Benchmark for C6H8Cl3NO (P21/c)

Volume: measured: 12.38 Å³/atom (299 K, diffraction) | calculated: r²SCAN+rVV10 11.9 Å³/atom